CsRbLi2TiSe4 [P2] by PBEsol (remark: without LO-TO splitting) => highest optical phonon frequency at Γ 424 cm⁻¹
MgRh3B [P63/mmc] by PBEsol (remark: without LO-TO splitting) => highest optical phonon frequency at Γ 653 cm⁻¹
gallium(III) arsenide [P4/nmm] by rVV10 (remark: without LO-TO splitting) => highest optical phonon frequency at Γ 232 cm⁻¹ [experiment: GaAs (F-43m): highest zone-centre phonon 268.2 cm⁻¹ (far-infrared ellipsometry)]
Rb2LiIrBr6 [P-3m1] by r²SCAN (remark: without LO-TO splitting) => highest optical phonon frequency at Γ 272 cm⁻¹
Ti4WCu3 [P4/mmm] by PET-OMat-S (machine-learned potential) (remark: without LO-TO splitting) => highest optical phonon frequency at Γ 279 cm⁻¹
rock salt zirconium mononitride, -0.8% equibiaxial strain in (111) by HSE06 (remark: without LO-TO splitting) => highest optical phonon frequency at Γ 517 cm⁻¹
Sn2GeSi9 [P3m1], -1.2% [0001] uniaxial strain by SevenNet-l3i5 (machine-learned potential) (remark: without LO-TO splitting) => highest optical phonon frequency at Γ 426 cm⁻¹
AuIn2 [Fm-3m] by PBEsol (remark: without LO-TO splitting) => highest optical phonon frequency at Γ 120 cm⁻¹
Mg2ScPd2 [C2/m], +0.8% [001] uniaxial strain by HSE06 (remark: without LO-TO splitting) => highest optical phonon frequency at Γ 274 cm⁻¹
TiIrCoAl [F-43m], at 16 GPa by r²SCAN (remark: without LO-TO splitting) => highest optical phonon frequency at Γ 368 cm⁻¹
EuLa2O4I [P4/mmm] by HSE06 (remark: without LO-TO splitting) => highest optical phonon frequency at Γ 539 cm⁻¹
Sr3Ga2O6 [I4/mmm] by SevenNet-0 (machine-learned potential) (remark: without LO-TO splitting) => highest optical phonon frequency at Γ 614 cm⁻¹
Ag3NbS2TeSe [Cm], +2% (001) biaxial strain, out-of-plane dimension fixed by PBEsol (remark: without LO-TO splitting) => highest optical phonon frequency at Γ 389 cm⁻¹
Ge2N2O [I4/mmm] by SevenNet-l3i5 (machine-learned potential) (remark: without LO-TO splitting) => highest optical phonon frequency at Γ 788 cm⁻¹
germanium monophosphide [R3m] by optB88-vdW (remark: without LO-TO splitting) => highest optical phonon frequency at Γ 361 cm⁻¹ [experiment: GeP (C2/m): highest zone-centre phonon 375 cm⁻¹ (single crystal, polarised Raman)]
Ca2LaRuO6 [P-1], with the lattice vectors of Ba2LaRuO6 by HSE06 (remark: doubtful: the cells may differ in a second way, such as a distortion that only some of them made, so their differences needn't come from the stated change; without LO-TO splitting) => highest optical phonon frequency at Γ 645 cm⁻¹